compound & space group & case & theory & result & observed \\
\hline
MnFe$_{3}$ & P4/mmm & - & DFT (LDA) & mean density of states in a window of roughly ±0.2 eV centred on E$_{F}$ 1.115 states/eV per atom; average v$_{F}$ 2.414 10⁵ m/s; near-E$_{F}$ spin polarization 40.14 %; largest on-site spin moment 2.198 μB & - \\
Hf$_{2}$Ni & I4/mcm & - & PET-OMat-S (machine-learned potential) & cell volume per atom 18 Å³/atom & volume 17.95 Å³/atom (diffraction) \\
SbBiSe$_{2}$Te & R3m & - & PBE+D3(BJ) & ρ 7.105 g/cm3; average distance from each atom to its closest neighbor 2.939 Å; cell length a 4.161 Å; c 28.82 Å; avg. NN distance at the Bi site (6 neighbors) 3.056 Å & a = 4.16, c = 29.41 Å (powder XRD of crushed crystals) \\
TiPtSe$_{4}$ & P$\bar{3}$m1 & lattice parameters set to CrPtSe$_{4}$ values & rev-vdW-DF2 & computed band gap 0.0 eV & - \\
LuTl$_{3}$ & Pm$\bar{3}$m & - & MACE-MPA-0 (machine-learned potential) & bulk modulus K 51 GPa & - \\
Ag$_{2}$CuSn & Pmn2$_{1}$ & - & DFT-r2SCAN & cell length a 4.642 Å; cell length b 5.007 Å; c 5.949 Å; ρ 9.559 g/cm3; average distance from each atom to its closest neighbor 2.827 Å; minimum distance from Ag to its nearest neighbors 2.818 Å & - \\
Y$_{6}$NiI$_{10}$ & P$\bar{1}$ & +1.5% strain along [001], no Poisson relaxation & DFT-PBEsol & average distance from each atom to its closest neighbor 2.893 Å; minimum distance from Y to its nearest neighbors 2.632 Å; longest Y–X distance (X = first-shell neighbor) 2.640 Å & - \\
CsH$_{2}$SbO$_{4}$ & P2$_{1}$ & (001) biaxial strain, ε = -2.25% & DFT-PBE & cell length a 5.046 Å; cell length b 6.865 Å; c 8.632 Å; ρ 3.664 g/cm3; average distance from each atom to its closest neighbor 1.518 Å; minimum distance from Sb to its nearest neighbors 1.881 Å & - \\
Na$_{3}$Cl$_{2}$F & I4/mmm & lattice parameters set to Ag$_{3}$Cl$_{2}$F values & GW (G0W0@PBE) & computed smallest direct gap 8.288 eV & - \\
Ag2MgPb & P63/mmc & - & DFT-PBE & formation enthalpy 0.1 eV per atom & - \\
Pt$_{3}$Fe & P4/mmm & -0.8% strain applied along the [100] axis & MEAM (force field) & cell volume per atom 14 Å³/atom & unstrained Pt3Fe (Pm-3m): volume 14.42 Å³/atom (diffraction) \\
InGaAlP3 & Imm2 & -1.5% biaxial strain in the (001) plane & DFT (LDA) & directional harmonic mean hole mass ⟨1/m$_{h}$*⟩⁻¹ 0.212 m₀ & - \\